Computed values

* Ca2PN3 in Cmce, (001) surface, 5.6 Å film: HISS calculated lowest direct band-gap energy E_dir 3.630 eV
* ScPb2BiO6 in P21/c, (010) surface, film thickness 8.8 Å: GGA-PBEsol calculated lowest direct band-gap energy E_dir 0.717 eV
* ordered In0.5Ga0.5P0.5Sb0.5 in Pmm2: HSE06 hybrid DFT calculated lowest direct band-gap energy E_dir 0.627 eV
* ReO3-type calcium hexafluorozirconate, (001) surface, film thickness 4.3 Å: DFT-LDA calculated lowest direct band-gap energy E_dir 6.001 eV
* MgHgS2 in Pmc21, (010) surface, 14.0 Å film: HSEsol calculated lowest direct band-gap energy E_dir 2.345 eV
* BiSF in P63mc: GGA-PBEsol calculated lowest direct band-gap energy E_dir 1.884 eV
* CsAuH3 in I4/mmm, (100) surface, film thickness 12.5 Å: BEEF-vdW calculated lowest direct band-gap energy E_dir 3.311 eV
* NaAgF2 in C2/m: HSE06 hybrid DFT calculated lowest direct band-gap energy E_dir 5.061 eV
* GeSi5 in P2/c, (001) surface, film thickness: 12.3 Å, termination: H: HSE06 hybrid DFT calculated lowest direct band-gap energy E_dir 1.722 eV
* Ca2HgI4 in R-3m, two-dimensional crystal, 2L: SCAN+rVV10 calculated lowest direct band-gap energy E_dir 3.845 eV
* HgGeSe in P21/m, (010) surface, film thickness 7.9 Å: HSE06 hybrid DFT calculated lowest direct band-gap energy E_dir 1.130 eV
* 2H-copper(I) aluminate in P63/mmc: BEEF-vdW calculated lowest direct band-gap energy E_dir 2.832 eV
* LuHOSe in P21/m: GGA-PBEsol calculated lowest direct band-gap energy E_dir 2.617 eV
* Pb4SSe2Te in R3m, (11-20) surface, 8.7 Å film: HSE03 calculated lowest direct band-gap energy E_dir 1.682 eV
* KLiO in Cmce, (010) surface, film thickness 9.5 Å: HSE06 hybrid DFT calculated lowest direct band-gap energy E_dir 2.905 eV
* molybdenum nitride trichloride in P-1: HISS calculated lowest direct band-gap energy E_dir 3.207 eV
* HgZn4S3Te2 in Cm: r2SCAN meta-GGA calculated lowest direct band-gap energy E_dir 1.110 eV
* Ba2PbF6 in Immm: N12 calculated lowest direct band-gap energy E_dir 5.636 eV
* BaAg2SiSe2Te2 in Fmm2, (110) surface, film thickness 7.3 Å: PBEsol+SOC calculated lowest direct band-gap energy E_dir 1.651 eV
* ordered In0.4Al0.6Sb in Imm2, (010) surface, film thickness 11.1 Å: sX-LDA calculated lowest direct band-gap energy E_dir 1.388 eV
* CdSbI in P21/m: r²SCAN+D3(BJ) calculated lowest direct band-gap energy E_dir 0.419 eV
* ScIn3GaN5 in Imm2, (100) surface, 5.2 Å film: HISS (remark: doubtful: the cells may differ in a second way, such as a distortion that only some of them made, so their differences needn't come from the stated change) calculated lowest direct band-gap energy E_dir 1.256 eV
* CaSb2F12 in C2, two-dimensional crystal, 2L: r²SCAN+D3(BJ) calculated lowest direct band-gap energy E_dir 5.917 eV
* rhombohedral indium sesquioxide: TASK calculated lowest direct band-gap energy E_dir 2.810 eV; vs measured: In2O3 (Ia-3): band gap 2.95 eV (ceramic, diffuse reflectance)
* Po3Bi2 in R-3m, sheet, 3 layers: DFT-LDA (remark: doubtful: the gap is so narrow that the bands may be crossed or inverted) calculated lowest direct band-gap energy E_dir 0.211 eV
* IrPTe in Pca21, (010) surface, 6.1 Å film: HSE06 hybrid DFT calculated lowest direct band-gap energy E_dir 1.601 eV
* ordered Hg0.5Zn0.5S, (110)-oriented film, roughly 8 angstroms thick, using the ordered phase's crystallographic axes, outermost sulfur atoms replaced by tellurium: N12-SX calculated lowest direct band-gap energy E_dir 2.402 eV
* wurtzite aluminium phosphide, (11-20) surface, film thickness 15.4 Å: revTPSS calculated lowest direct band-gap energy E_dir 1.928 eV; vs measured: bulk AlP (zincblende, F-43m): smallest direct gap 3.63 eV (at zone centre, extrapolated to 0 K)
* Ga2AlAs3 in Cc, (010) surface, film thickness 10.4 Å: HSE06 hybrid DFT calculated lowest direct band-gap energy E_dir 1.962 eV
* Pd2TeSe6 in P-31m, (11-20) surface, film thickness 6.7 Å: HSE06 hybrid DFT calculated lowest direct band-gap energy E_dir 1.218 eV
* MgCN2 in P63/mmc, (11-20) surface, 4.9 Å film: SCAN+rVV10 calculated lowest direct band-gap energy E_dir 3.270 eV
* stannite Ag2CdGeSe4: HISS+SOC calculated lowest direct band-gap energy E_dir 1.160 eV